{"formula": "SrPd₂As₂", "sg": "I4/mmm", "case": "substitutional Sn on the As site (Sn_As), 1 in 10", "xc": "rSCAN", "D(E) averaged from about 0.4 eV below to about 0.4 eV above EF [states/eV per atom]": 0.423}
{"formula": "3R-WS2", "sg": "R3m", "case": "sheet, 3 layers", "xc": "r2SCAN+D3(BJ)", "remark": "doubtful", "VBM depth below vacuum [eV]": 5.28, "experimental value": "WS2 (R3m): ionisation energy 5.74 eV (film, 1 layer)"}
{"formula": "(110) TiWRh₂ surface", "sg": "P4/mmm", "case": "9.8 Å film", "xc": "rev-vdW-DF2", "D(E) averaged from about 0.2 eV below to about 0.2 eV above EF [states/eV per atom]": 1.095}
{"formula": "(100) Al₅As₄Sb surface", "sg": "I-4m2", "case": "8.2 Å film", "xc": "r²SCAN", "remark": "doubtful: it includes the strain energy of another functional's geometry", "surface energy γ [J/m^2]": 0.79}
{"formula": "NaCu₄SO₃", "sg": "P3m1", "xc": "GGA-PBE", "mass per unit volume [g/cm³]": 5.108, "mean nearest-neighbour (NN) spacing [Å]": 2.032, "unit-cell edge length a [Å]": 3.472, "lattice constant c [Å]": 11.12, "S–neighbour distance averaged over the 4 closest atoms [Å]": 2.079, "O–neighbour distance averaged over the 4 closest atoms [Å]": 2.065}
{"formula": "epsilon-TaN", "sg": "P-62m", "case": "neutral N vacancy (V_N), 36-atom cell", "xc": "GGA-PBE", "D(E) averaged from about 0.4 eV below to about 0.4 eV above EF [states/eV per atom]": 0.193}
{"formula": "(010) InSe surface", "sg": "Pnnm", "case": "22.2 Å film", "xc": "HSEsol", "remark": "doubtful: the k-mesh, or the interpolation on it, may be too coarse", "work function φ [eV]": 4.77, "experimental value": "InSe (R3m): work function 4.5 eV ((001) face, XPS secondary-electron cutoff)"}
{"formula": "(010) ScTaPt₂ surface", "sg": "Amm2", "case": "8.7 Å film", "xc": "GGA-PBE", "D(E) averaged from about 0.2 eV below to about 0.2 eV above EF [states/eV per atom]": 0.453}
{"formula": "TaW₃S₆Te₂", "sg": "P3m1", "xc": "PBE+D3(BJ)", "unit-cell edge length a [Å]": 3.232, "lattice constant c [Å]": 25.28}
{"formula": "In₃Ga₂P₅", "sg": "I-4m2", "xc": "GGA-PBE", "volume [Å3/atom]": 24.1}
{"formula": "(100) LaCu₂Si₂ surface", "sg": "I4/mmm", "case": "4.1 Å film", "xc": "GGA-PBEsol", "D(E) averaged from about 0.2 eV below to about 0.2 eV above EF [states/eV per atom]": 0.426}
{"formula": "cotunnite-type CaH2", "sg": "Pnma", "case": "(010) surface, 5.3 Å film", "xc": "r²SCAN", "VBM depth below vacuum [eV]": 4.74}
{"formula": "SrLa", "sg": "P-6m2", "xc": "optB88-vdW", "D(E) averaged from about 0.2 eV below to about 0.2 eV above EF [states/eV per atom]": 1.646, "average Fermi velocity [10⁵ m/s]": 2.188}
{"formula": "SrCo₂P₂", "sg": "I4/mmm", "case": "neutral antisite P on the Co sublattice (P_Co), 25-atom cell", "xc": "GGA-PBE", "D(E) averaged from about 0.4 eV below to about 0.4 eV above EF [states/eV per atom]": 0.640}
{"formula": "ZrSnS2Se2", "sg": "Pm", "case": "sheet, 3 layers", "xc": "PBE+D3(BJ)", "mean nearest-neighbour (NN) spacing [Å]": 2.580, "thickness d from the bottommost to the topmost atom [Å]": 15.05, "average interlayer distance d [Å]": 5.965}
{"formula": "Zr₂CN", "sg": "R-3m", "case": "substitutional Si on the C site (Si_C), 1 in 8", "xc": "r²SCAN", "unit-cell edge length a [Å]": 3.325, "lattice constant c [Å]": 32.52, "mean distance between the dopant and its 6 nearest neighbours [Å]": 2.476, "lattice volume change on a per-atom basis [%]": 2.992}